## ordered Sc0.5Ga0.5N in P4/mmm, No. 123, at 6 GPa
GGA-PBE results
cell volume per atom: 10.5 Å³ per atom

## In4SiO8 in C2/m, No. 12, at 1.5 GPa
r²SCAN results
remark: doubtful
harmonic mean of the directional hole effective masses: 3.866 m₀

## Fe3Co3Si2 in R3m, No. 160, (0001)-plane biaxial strain: -4.5%, cell clamped out of plane
WC results
net spin moment: 1.22 μB/atom
expt.: unstrained Fe1.5Co1.5Si (alloy, Fm-3m): saturation moment per atom = 1.405 μB (1.8 K, SQUID magnetometry)

## Ba2SrSn3O9 in P4/mmm
GGA-PBE results
mass density: 6.617 g cm⁻³
mean NN distance: 2.246 Å
lattice constant a: 4.163 Å
cell parameter along the c axis: 12.49 Å
average distance from the Sn site to its 6 nearest neighbors: 2.082 Å

## FeNiC2O6 in R-3, No. 148
PET-OMat-S (machine-learned potential) results
remark: not the ground state
bulk modulus B0: 114 GPa

## PtPdFe2 in C2/m, No. 12
SevenNet-0 (machine-learned potential) results
ΔHf: -0.12 eV/atom

## Si2Bi2O in I4/mmm, at 1 GPa
GGA-PBE results
lattice constant a: 5.327 Å
cell parameter along the c axis: 10.54 Å
mass density: 5.440 g cm⁻³
mean NN distance: 2.122 Å
minimum first-shell coordination distance d_min of O: 1.642 Å
largest O–ligand distance in the first coordination shell: 1.642 Å

## VHfSi2 in Pmmm, No. 47
LDA results
lowest optical-branch frequency at the BZ center (negative for an imaginary mode): -72.28 cm⁻¹